Computed values

| Formula | Space group | System | experimental value | Method | Result |
|---|---|---|---|---|---|
| B1 CsH | - | - | - | PET-OMAD-S (machine-learned potential) | VRH shear modulus G 6.62 GPa; aggregate Young's modulus Y (VRH) 16.06 GPa; C11 24.29 GPa; C12 1.84 GPa; C44 4.58 GPa; Poisson's ratio (Voigt–Reuss–Hill average) 0.213 |
| insizwaite (PtBi₂) | - | - | - | PET-OMAD-S (machine-learned potential) | VRH shear modulus G 27.43 GPa; aggregate Young's modulus Y (VRH) 74.54 GPa; C11 125.6 GPa; C12 68.99 GPa; C44 26.85 GPa; Poisson's ratio (Voigt–Reuss–Hill average) 0.359 |
| Cs₃Bi | Fm3̄m | - | - | DFT-PBEsol | VRH shear modulus G 5.04 GPa; aggregate Young's modulus Y (VRH) 13.02 GPa; C11 12.63 GPa; C12 9.36 GPa; C44 10.21 GPa |
| fcc Ru | - | - | Ru (P63/mmc): Young's modulus 414 GPa (static); Ru (hcp, P63/mmc): shear modulus 173 GPa (298 K, annealed) | PET-OMAD-S (machine-learned potential) | VRH shear modulus G 204.7 GPa; aggregate Young's modulus Y (VRH) 508.0 GPa; C11 545.4 GPa; C12 217.6 GPa; C44 237.5 GPa; highest Gamma-point phonon wavenumber of the calculated cell 156.2 cm-1 |
| Ta3HfC4 | P4/mmm | - | - | PET-OMAD-S (machine-learned potential) | VRH shear modulus G 161.8 GPa; aggregate Young's modulus Y (VRH) 408.7 GPa; C11 494.2 GPa; C12 255.5 GPa; C13 110.3 GPa; C33 650.6 GPa |
| VWCS | R3m | - | - | PET-MAD-S 1.6 (machine-learned potential) | VRH shear modulus G 70.05 GPa; aggregate Young's modulus Y (VRH) 185.5 GPa; C11 240.0 GPa; C12 105.8 GPa; C13 151.7 GPa; C33 325.0 GPa |
| K2NaInF6 | Fm-3m | - | - | DFT-PBEsol | VRH shear modulus G 22.56 GPa; aggregate Young's modulus Y (VRH) 57.55 GPa; C11 90.10 GPa; C12 19.04 GPa; C44 16.50 GPa |
| Zr₃CN₂ | P3̄m1 | - | - | PET-MAD-S 1.6 (machine-learned potential) | VRH shear modulus G 148.3 GPa; aggregate Young's modulus Y (VRH) 361.9 GPa; C11 407.5 GPa; C12 111.6 GPa; C13 131.1 GPa; C33 376.0 GPa |
| MgZnSe2 | R-3m | +1% biaxial strain in the (0001) plane | - | DFT-PBEsol | VRH shear modulus G 25.38 GPa; aggregate Young's modulus Y (VRH) 67.79 GPa; C11 110.8 GPa; C12 54.03 GPa; C13 40.69 GPa |
| zinc-blende AlAs | F-43m | +3% uniaxial strain along [110] | unstrained AlAs (F-43m): shear modulus 44 GPa, Young's modulus 116 GPa; unstrained AlAs (zincblende, F-43m): Poisson's ratio 0.26 | DFT-PBEsol | VRH shear modulus G 39.19 GPa; aggregate Young's modulus Y (VRH) 98.57 GPa; E_strain 6.375 meV per atom; uniaxial stress (+ tensile, − compressive) 2.955 GPa; Poisson's ratio (Voigt–Reuss–Hill average) 0.258 |
| wurtzite GaN | P63mc | - | shear modulus 121 GPa (hexagonal, Voigt average of measured single-crystal stiffnesses), Young's modulus 294 GPa, C11 390 GPa (single crystal, 300 K), C12 145 GPa (single crystal, 300 K), C13 106 GPa (single crystal, 300 K) | DFT-PBEsol | VRH shear modulus G 106.9 GPa; aggregate Young's modulus Y (VRH) 270.1 GPa; C11 345.3 GPa; C12 129.8 GPa; C13 94.19 GPa |
| wurtzite ZnS | P63mc | - | shear modulus 33.3 GPa (single crystal), Young's modulus 87.3 GPa (single crystal), C11 122 GPa (single crystal, ultrasonic), C12 59 GPa (single crystal, ultrasonic), C13 50.9 GPa | DFT-PBEsol | VRH shear modulus G 33.88 GPa; aggregate Young's modulus Y (VRH) 88.96 GPa; C11 127.0 GPa; C12 60.75 GPa; C13 46.94 GPa |
| rocksalt ScAs | Fm3̄m | - | - | PET-OMAD-S (machine-learned potential) | VRH shear modulus G 51.30 GPa; aggregate Young's modulus Y (VRH) 129.1 GPa; C11 205.3 GPa; C12 30.86 GPa; C44 35.41 GPa; Poisson's ratio (Voigt–Reuss–Hill average) 0.258 |
| Ir₃Pt | Pm3̄m | - | - | PET-OMAD-S (machine-learned potential) | VRH shear modulus G 198.6 GPa; aggregate Young's modulus Y (VRH) 495.2 GPa; highest Gamma-point phonon wavenumber of the calculated cell 191.8 cm-1; mixing enthalpy (reference states: Pt and Ir, both in space group Fm3̄m) 74.50 meV per atom; Poisson's ratio (Voigt–Reuss–Hill average) 0.247; longitudinal wave speed c_L in a polycrystal 5.127 km/s |
| full-Heusler ScNi₂In | - | - | - | PET-OMAD-S (machine-learned potential) | VRH shear modulus G 50.60 GPa; aggregate Young's modulus Y (VRH) 134.1 GPa; C11 165.7 GPa; C12 109.1 GPa; C44 74.66 GPa; Poisson's ratio (Voigt–Reuss–Hill average) 0.325 |
| C49 TiSi₂ | - | - | TiSi2 (C49, Cmcm): Young's modulus 142 GPa (film, wafer curvature); TiSi2 (Cmcm): Poisson's ratio 0.27 (film, substrate curvature and X-ray diffraction); TiSi2 (Fddd): shear modulus 115 GPa, longitudinal speed of sound 8.629 km/s (single crystal, Hill average of Nakamura's measured single-crystal elastic constants), transverse speed of sound 5.34 km/s (at room temperature, from the elastic constants, on a single crystal) | PET-OMAD-S (machine-learned potential) | VRH shear modulus G 99.31 GPa; aggregate Young's modulus Y (VRH) 238.4 GPa; energy relative to the Fddd phase 1.41 meV per atom; Poisson's ratio (Voigt–Reuss–Hill average) 0.200; longitudinal wave speed c_L in a polycrystal 8.002 km/s; speed of sound (shear waves, polycrystal) 4.899 km/s |